DFT results

We ran SCAN on KLi2As (R3m) (remark: doubtful: it includes the strain energy of another functional's geometry) and found that its energy of formation is -0.69 eV/atom.
We ran PBEsol+D3(BJ) on monoclinic RbCs2Br3F6 (No. 12) (remark: doubtful: it includes the strain energy of another functional's geometry) and found that its energy of mixing from RbBrF2 and CsBrF2 in the R-3m structure is -0.025 meV/atom.
When tetragonal AgBaSeF (No. 129) is calculated with GGA-PBEsol, the computed band gap is 1.26 eV.
When Cs2RbKCl4 (P2/m) is calculated with PET-MAD-S 1.6+D3(BJ) (machine-learned potential), the bulk modulus is 17 GPa.
When orthorhombic Sc2SSe2 (No. 71) is calculated with r2SCAN meta-GGA, the volume is 23.3 Å³/atom.
When CsCl-type CoTi (+3% biaxial strain in the (110) plane) is calculated with PBEsol+DMFT, the computed band gap is 0.00 eV. Experiment gives unstrained CoTi (Pm-3m) a band gap of 0 eV (a metal, no gap).
We ran GGA-PBEsol on monoclinic Pd2ZrCeSb2 (No. 12) and found that its shortest distance from Pd to its first shell of neighbours is 2.680 Å and its longest distance from Pd to its first shell of neighbours is 2.929 Å.
We ran MS0 on tetragonal Mg2Ni3W (No. 123) and found that its energy of formation is -0.04 eV/atom.
When trigonal Sn2ZrHf3C2 (No. 156) is calculated with MACE-MPA-0 (machine-learned potential), the shear modulus (Hill average) is 98.42 GPa, the Young's modulus (Hill average) is 246.5 GPa, the elastic constant C11 is 298.0 GPa, the elastic constant C12 is 120.7 GPa, the elastic constant C13 is 92.63 GPa and the elastic constant C33 is 287.3 GPa.
We ran HSE06 hybrid DFT on hexagonal CoSiN2 (No. 194) and found that its density of states within about 0.2 eV of the Fermi level is 0.479 states/eV per atom, its shear modulus (Hill average) is 87.26 GPa, its Young's modulus (Hill average) is 230.2 GPa, its elastic constant C11 is 257.0 GPa, its elastic constant C12 is 90.41 GPa and its elastic constant C13 is 205.1 GPa.
We ran r²SCAN-L on hexagonal Al5NiSc3 (No. 189) and found that its energy of formation is -0.59 eV/atom.
We ran GGA-PBEsol on Mg3CdTe4 (P-43m) (at 4 GPa) and found that its volume is 30.8 Å³/atom.
We ran HSE06 hybrid DFT on orthorhombic CoMn (No. 51) (+0.5% biaxial strain in the (001) plane) and found that its volume is 9.9 Å³/atom.
When orthorhombic ZnMg3O2S2 (No. 25) is calculated with mBEEF, the volume is 13.6 Å³/atom.
When orthorhombic ordered W0.5Mo0.5Pt (No. 25) is calculated with r2SCAN meta-GGA, the energy of formation is -0.30 eV/atom.
When tetragonal PdCoNbSi2 (No. 119) is calculated with PET-OMat-S (machine-learned potential), the elastic constant C44 is 60.96 GPa, the Poisson's ratio (Hill average) is 0.323, the longitudinal speed of sound in a polycrystal is 6.165 km/s, the transverse speed of sound in a polycrystal is 3.151 km/s and the elastic Debye temperature is 434.9 K.
We ran MACE-MPA-0 (machine-learned potential) on In3GaP2Sb2 (Cm) and found that its shear modulus (Hill average) is 22.10 GPa, its Young's modulus (Hill average) is 57.80 GPa, its Poisson's ratio (Hill average) is 0.307, its Vickers hardness (empirical estimate) is 3.337 GPa, its longitudinal speed of sound in a polycrystal is 3.958 km/s and its transverse speed of sound in a polycrystal is 2.087 km/s.
We ran r2SCAN meta-GGA on tetragonal Ta2Hf2CN3 (No. 99) and found that its energy of formation is -1.37 eV/atom.
We ran GGA-PBEsol on orthorhombic Hg3CdSeTe3 (No. 38) and found that its energy of formation is -0.22 eV/atom.
We ran r2SCAN meta-GGA on La3CoSn (Pm-3m) (-1.6% biaxial strain in the (111) plane) and found that its lattice constant a is 5.245 Å, its density is 6.844 g/cm³, its mean distance to the nearest neighbour is 2.833 Å, its shortest distance from La to its first shell of neighbours is 2.622 Å, its longest distance from La to its first shell of neighbours is 2.622 Å and its strain normal to the (111) plane is 0.963 %.
When trigonal Ni2YP2 (No. 164) is calculated with GGA-PBEsol, the phonon-limited resistivity at 300 K is 16.8 μΩ cm.
When Ba2CaSbBr2Cl (P4/mmm) is calculated with r²SCAN+SOC, the energy of formation is -2.11 eV/atom.
We ran HSE12s+SOC on orthorhombic ZnCoHf (No. 63) (+1.5% uniaxial strain along [100], other dimensions held) and found that its density of states within about 0.2 eV of the Fermi level is 0.468 states/eV per atom.
We ran HSE06 hybrid DFT on CaAuLi (Imm2) (at 6 GPa) and found that its density of states within about 0.2 eV of the Fermi level is 0.377 states/eV per atom.
When monoclinic Zn3PbSe2Te2 (No. 8) (on the lattice of CdZn3Se2Te2) is calculated with PET-OMAD-S (machine-learned potential) (remark: without LO-TO splitting), the top optical phonon is 231 cm-1.
When AgCuAl2 (I4/mmm) (on the lattice of AgCuZn2) is calculated with r2SCAN meta-GGA, the phonon-limited resistivity at 300 K is 8.8 μΩ cm.
We ran MACE-MPA-0 (machine-learned potential) on monoclinic HgAu2SiS3Te (No. 8) and found that its energy of formation is -0.19 eV/atom.
When wurtzite gallium nitride (No. 186) (+3% biaxial strain in the (10-10) plane, other dimensions held) is calculated with GFN1-xTB (tight binding), the lowest optical phonon at the zone centre (negative if imaginary) is 98.46 cm⁻¹.
When tetragonal ZnPbCdMgSe4 (No. 82) is calculated with PET-OMAD-S+D3(BJ) (machine-learned potential), the volume is 27.3 Å³/atom.
When trigonal MoTi5 (No. 164) is calculated with r²SCAN+SOC, the density of states within about 0.2 eV of the Fermi level is 1.805 states/eV per atom.
We ran r²SCAN+rVV10 on monoclinic tin selenide (No. 11) and found that its volume is 26.8 Å³/atom. When SnSe (Fm-3m) is measured, the volume is 27.27 Å³/atom (diffraction).
We ran HISS on B19 RhMo (+1.2% uniaxial strain along [010]) and found that its density of states within about 0.2 eV of the Fermi level is 0.599 states/eV per atom, its mean Fermi velocity is 6.414 10⁵ m/s, its energy relative to the unstrained cell is 3.215 meV/atom and its uniaxial stress, positive in tension is 6.189 GPa.